DFT results

When orthorhombic strontium hafnium oxide (space group Pnma, #62) is calculated with BEEF-vdW, the volume is 14.1 Å³/atom.
We ran HSE06+D3 on Fe2P-type Pt2Ge (space group P-62m) and found that its volume is 14.7 Å³/atom.
When La2Ti2O7 (P21) is measured, the volume is 12.65 Å³/atom (diffraction). We ran PBEsol on monoclinic lanthanum dititanate and found that its volume is 12.5 Å³/atom.
Measurements on ZrI3 (P63/mcm) find a volume of 37.78 Å³/atom (diffraction). When ZrI3 (space group Pmmn) is calculated with HSEsol, the volume is 39.4 Å³/atom.
Experiment gives Os2KO6 (Fd-3m) a volume of 14.25 Å³/atom (diffraction). We ran AM05 on Os2KO6 (space group Fd-3m, #227) and found that its volume is 14.3 Å³/atom.
When lithium tetrahydridoborate (space group Pnma, #62) is calculated with r2SCAN0, the volume is 8.5 Å³/atom.
As measured, AuSn4 (Aea2) has a volume of 24.84 Å³/atom (diffraction). We ran RPBE on eta-AuSn4 (space group Ccce) and found that its volume is 27.2 Å³/atom.
Experimentally, CdIn2S4 (Fd-3m) has a volume of 22.48 Å³/atom (diffraction). When spinel cadmium thioindate is calculated with rVV10, the volume is 24.1 Å³/atom.
Measurements on AuEuSb (P63/mmc) find a volume of 26.70 Å³/atom (diffraction). We ran r2SCAN+D4 on AuEuSb (space group P63/mmc, #194) and found that its volume is 26.5 Å³/atom.
Measurements on Cs2Ba3P4O14 (P212121) find a volume of 17.60 Å³/atom (296 K, diffraction). When Cs2Ba3P4O14 (space group P212121, #19) is calculated with vdW-DF3-opt2, the volume is 17.5 Å³/atom.
Experimentally, SrGeO3 (C2/c) has a volume of 15.91 Å³/atom (293 K, diffraction). When strontium metagermanate (space group Pm-3m, #221) is calculated with r2SCAN+D3, the volume is 10.9 Å³/atom.
Measurements on Ni2Ti4O (Fd-3m) find a volume of 12.98 Å³/atom (diffraction). We ran HSE06+D3 on Ni2Ti4O (space group Fd-3m, #227) and found that its volume is 12.2 Å³/atom.
In experiments on Hf2Au (I4/mmm), the volume is 20.19 Å³/atom (diffraction). When Hf2Au (space group I4/mmm) is calculated with AM05, the volume is 19.8 Å³/atom.
As measured, CrCl3 (P3212) has a volume of 22.60 Å³/atom (diffraction). We ran revPBE+D3 on CrCl3 (space group C2/m) (remark: D3 may have made this false) and found that its volume is 21.5 Å³/atom.
When Ag2MoO4 (Fd-3m) is measured, the volume is 14.45 Å³/atom (298 K, diffraction). We ran optB88-vdW on beta-silver orthomolybdate and found that its volume is 14.6 Å³/atom.
When cubic perovskite barium lithium fluoride is calculated with r2SCANh, the volume is 12.6 Å³/atom.